Simulation summary

In the lab, In2Si2O7 (C2/m) shows a volume of 11.89 Å³/atom (300 K, diffraction). thortveitite-type indium pyrosilicate was studied in GGA-PBE, where its atomic volume equals 12.5 Å³ per atom.